Computed values

PBEsol predicts that Ir2Pd3RuSi3 [Amm2, No. 38] has a Θ_D (elastic) of 337.6 K.
rMS-RPBEl predicts that FeGaO4 [P21/c] (remark: not the ground state) has an average DOS within approximately ±0.4 eV of the Fermi level of 0.147 states/eV per atom, a near-E_F spin polarization of -85.84 % and a maximum atom-resolved spin moment of 2.126 μ_B.
r²SCAN50 predicts that In2N4ScY [Pmm2, No. 25] has a theoretical lowest direct bandgap of 5.309 eV.
r²SCAN predicts that BiIn2Se [Fd-3m, No. 227] has an average DOS within approximately ±0.4 eV of the Fermi level of 0.442 states/eV per atom, a shear modulus (VRH average) of 12.77 GPa, a Hill-averaged Young's modulus of 35.38 GPa, a highest zone-center phonon frequency of the computed cell of 123.5 1/cm, an energy difference ΔE with respect to the C2/m ordered configuration of 46.94 meV atom⁻¹ and a ν_VRH of 0.385.
MACE-MPA-0 (machine-learned potential) gives Co2Ga2Ir2RuZn [P4mm, No. 99] a formation energy per atom of -0.11 eV/atom.
GAM gives kesterite CdCu2Se4Sn a formation energy per atom of -0.28 eV/atom.
rev-vdW-DF2 predicts that GaIn3SSe2Te [Cm, No. 8] (Cm order with 50% unlike pairs) has an average volume per atom of 29.4 Å^3/atom.
PBEsol gives Nb6V [R-3, No. 148] (+1.5% biaxial strain in the (0001) plane, other dimensions held) an average DOS within approximately ±0.2 eV of the Fermi level of 1.527 states/eV per atom, an energy relative to the unstrained structure of 8.412 meV atom⁻¹ and a mean biaxial stress (tension positive) of 5.435 GPa.
HSE06 predicts that MnAl [Pm-3m] (-0.5% biaxial strain in the (110) plane) has a magnetic moment per atom of 1.77 μB/atom.
PBEsol+SOC predicts that PSeU [P4/nmm, No. 129] (+0.8% uniaxial strain along [001]) (remark: doubtful) has an average DOS within approximately ±0.2 eV of the Fermi level of 1.578 states/eV per atom, a maximum atom-resolved spin moment of 1.490 μ_B and a maximum absolute m_orb over all atomic sites of 2.008 μ_B. In experiments on unstrained PSeU (P4/nmm), the ordered moment is 1.35 μB (for U, 4 K, neutron powder diffraction).
PBEsol gives CoMn [P3m1] (+1.2% biaxial strain in the (10-10) plane) a c of 7.977 Å, a mass density of 9.136 g/cm3, a mean nearest-neighbor separation of 2.420 Å, a shortest Mn nearest-neighbour distance of 2.405 Å, a longest Mn bond length in the first coordination shell of 2.473 Å and a lattice strain Δd/d_0 of the (10-10) planes of -0.827 %.
r²SCAN gives Ir2Mo3Ni [P-6m2, No. 187] a formation energy per atom of -0.04 eV/atom.
HSE06 predicts that GeSb4S7 [P-3m1] (remark: doubtful: it includes the strain energy of another functional's geometry) has a formation energy per atom of -0.14 eV/atom.
PBEsol predicts that CoPd4In [Cmmm] has an average DOS within approximately ±0.2 eV of the Fermi level of 0.895 states/eV per atom, a near-E_F spin polarization of -56.30 %, a shear modulus (VRH average) of 60.08 GPa, a Hill-averaged Young's modulus of 162.1 GPa, a maximum atom-resolved spin moment of 1.815 μ_B and a ν_VRH of 0.349.
r²SCAN-L gives Ga2Pd4ScZn [P4/mmm, No. 123] (P4/mmm order with 100% unlike pairs) an average DOS within approximately ±0.4 eV of the Fermi level of 0.472 states/eV per atom.
EAM (force field) gives Au7Co [Fm-3m, No. 225] (remark: not the ground state) a shear modulus (VRH average) of 34.83 GPa, a Hill-averaged Young's modulus of 97.99 GPa, an elastic modulus C11 of 200.6 GPa, an elastic modulus C12 of 162.4 GPa, an elastic modulus C44 of 52.10 GPa and a ν_VRH of 0.407.